DFT results

With PBE, we obtain for baddeleyite-type TaNO (under uniaxial strain of -3.6% in the [001] direction) (remark: without LO-TO splitting) a maximum zone-center phonon frequency (no LO-TO splitting) of 832 cm⁻¹. Measurements on unstrained TaNO (P21/c) find a highest zone-centre phonon of 835 cm⁻¹ (powder, Raman at ambient conditions).

Calculations on zinc-blende indium phosphide (under uniaxial strain of +1% in the [111] direction) with GFN1-xTB (tight binding) (remark: without LO-TO splitting) yield a maximum zone-center phonon frequency (no LO-TO splitting) of 331 cm⁻¹. Experiment gives unstrained InP (zinc blende (B3), F-43m) a highest zone-centre phonon of 306.9 cm⁻¹ (confocal micro-Raman).

Calculations on ordered AlSe₀.₅S₀.₅ (P3̄m1, #164) (in the unit cell of Ga₂SeS) with PBE+D3(BJ) (remark: without LO-TO splitting) yield a maximum zone-center phonon frequency (no LO-TO splitting) of 473 cm⁻¹.

Calculations on Ti2IrPtSi4 (Pm) with PET-MAD-S 1.6 (machine-learned potential) (remark: without LO-TO splitting) yield a maximum zone-center phonon frequency (no LO-TO splitting) of 475 cm⁻¹.

With PBE, we obtain for RbAuSe (Cmcm) (remark: without LO-TO splitting) a maximum zone-center phonon frequency (no LO-TO splitting) of 222 cm⁻¹.

Calculations on YP (Fm-3m) with rev-vdW-DF2 (remark: without LO-TO splitting) yield a maximum zone-center phonon frequency (no LO-TO splitting) of 248 cm⁻¹.

With r2SCAN, we obtain for a 2D form of MoSSe (+2% in-plane biaxial strain) (remark: without LO-TO splitting) a maximum zone-center phonon frequency (no LO-TO splitting) of 417 cm⁻¹.

With PBE, we obtain for cubic perovskite barium titanate (remark: without LO-TO splitting) a maximum zone-center phonon frequency (no LO-TO splitting) of 452 cm⁻¹. Measurements on BaTiO3 (P4mm) find a highest zone-centre phonon of 519 cm⁻¹ (polycrystal, Raman).